Simulation summary

HSE06 gives GaIn3N2As2 (Cm) ((010) plane strained biaxially by +1%) a calculated bandgap of 0.0 eV.
HSE06 predicts that Au2NaPSe4 (I222) (under 1.5 GPa) has a calculated bandgap of 1.8 eV.
HSEsol gives Pb2OFI (Cmme) a calculated bandgap of 2.9 eV.
LDA gives Pb3BaS4 (Cmmm) (uniaxial strain ∥ [010]: -0.8%) a calculated bandgap of 0.8 eV.
PBE0 predicts that SrRa2Br6 (P-62m) has a calculated bandgap of 5.5 eV.
HSE06 predicts that strontium hafnium oxide (Cmcm) (with the lattice vectors of SrPtO3) has a calculated bandgap of 4.5 eV. As measured, unstrained SrHfO3 (cubic perovskite, Pm-3m) has a band gap of 6.1 eV.
HSE03 predicts that AuPt (R-3m) (with the lattice vectors of PtPd) has a calculated bandgap of 0.0 eV. In experiments on unstrained Au0.5Pt0.5 (alloy), the band gap is 0 eV (metallic, no gap).
HSE06 gives Rb2TeF4Br2 (I4/mmm) a calculated bandgap of 3.1 eV.
LDA predicts that V4C2SSe (P-6m2) (with the lattice vectors of Ti4C2SSe) has a calculated bandgap of 0.0 eV.
r2SCAN+SOC gives Ge2STe (I-42d) a calculated bandgap of 0.0 eV.
MS2 predicts that Al2InNAs2 (I-4m2) ((001) plane strained biaxially by +3%) has a calculated bandgap of 0.3 eV.
evGW0@r2SCAN gives InKC2O6 (R-3) ((0001) plane strained biaxially by -0.8%) a calculated bandgap of 6.9 eV.
HSEsol gives GaTi2 (P-62m) a calculated bandgap of 0.0 eV.
r2SCAN+SOC gives Re2VNb (Fm-3m) a calculated bandgap of 0.0 eV.
evGW0@r2SCAN predicts that In2Al2As3P (Pmm2) has a calculated bandgap of 1.8 eV.
PBEsol predicts that YIn4P5 (I-4m2) has a calculated bandgap of 0.6 eV.
GW (G₀W₀@r2SCAN) gives Ga4Al3PAs6 (R3m) a calculated bandgap of 2.0 eV.
GW (G₀W₀@HSE06) predicts that TaBa2RbO5 (Immm) ((010) plane strained biaxially by -0.8%) has a calculated bandgap of 5.2 eV.
rev-vdW-DF2 gives Li2TiN2 (P-3m1) a calculated bandgap of 0.9 eV.
HSE06 gives Ga5CuO8 (F-43m) (remark: doubtful) a calculated bandgap of 0.3 eV.
B1WC gives AlGaN2 (R-3m) (+2.25% [0001] uniaxial strain, lateral dimensions fixed) a calculated bandgap of 3.0 eV.
DD-RSH-CAM predicts that lead hafnium oxide (R-3) has a calculated bandgap of 4.6 eV. When PbHfO3 (perovskite, Pbam) is measured, the band gap is 3.4 eV (optical measurement).
HSE06 gives BiCa2SbO6 (R3) a calculated bandgap of 3.6 eV.
HSE06 gives c-boron nitride ((111) plane strained biaxially by +1%) a calculated bandgap of 5.8 eV. Experiment gives unstrained BN (zincblende, F-43m) a band gap of 6.4 eV (300 K, indirect).